Simulation summary

Calculations on chromium diselenide (space group P-3m1, no. 164) with r²SCAN yield a density of states within about 0.2 eV of the Fermi level of 0.474 states/eV per atom, a mean Fermi velocity of 4.809 10⁵ m/s, a spin polarisation near the Fermi level of 53.69 % and a largest spin moment on one atom of 2.840 μB.
With PBE, we obtain for thortveitite-type yttrium disilicate (+1% uniaxial strain along [010]) a longest distance from Y to its first shell of neighbours of 2.333 Å and a mean transverse strain of -0.323 %.
Calculations on Ga2Ge4O11 (space group P-1) with rev-vdW-DF2 yield a mean electron effective mass of 0.37 m_e.
Calculations on TiCrP (space group P-62m, no. 189) with r²SCAN yield a volume of 13 Å³/atom. In the lab, it shows a volume of 12.96 Å³/atom (diffraction).
With HSE06, we obtain for a free-standing 2D crystal of nickel oxide a largest spin moment on one atom of 0.917 μB.
With PBEsol, we obtain for HfVN2 (space group P-6m2, no. 187) a volume of 10 Å³/atom.
With LDA, we obtain for vanadium dioxide (space group I4/mmm, no. 139) a theoretical band gap of 0.0 eV. In the lab, VO2 (phase not stated) shows an optical gap of 0.6 eV (semiconducting low-temperature phase, approximate, gradual absorption edge, optical absorption).
Calculations on Ga3PAs2 (space group Imm2) (on the lattice of In3PAs2) with MACE-MPA-0 (machine-learned potential) yield a shear modulus (Hill average) of 27.12 GPa, a Young's modulus (Hill average) of 54.57 GPa, a Poisson's ratio (Hill average) of 0.006, a longitudinal speed of sound in a polycrystal of 3.798 km/s, a transverse speed of sound in a polycrystal of 2.677 km/s and an elastic Debye temperature of 283.0 K.
Calculations on NaY2CuS4 (space group Cmcm, no. 63) (+1.5% uniaxial strain along [001]) with r²SCAN yield an energy relative to the unstrained cell of 1.331 meV/atom and a uniaxial stress, positive in tension of 1.312 GPa.
With PBEsol, we obtain for Ba2LaNbO6 (space group C2/m) (+1.5% biaxial strain in the (010) plane, other dimensions held) an energy relative to the unstrained cell of 6.046 meV/atom and a mean in-plane stress, positive in tension of 4.273 GPa.
With PBEsol, we obtain for a free-standing 2D crystal of hafnium silicon telluride (+0.5% biaxial strain in its plane) a work function of 4.7 eV.
Calculations on TiVCo2Si2 (space group P21/m, no. 11) with LDA yield a volume of 12 Å³/atom.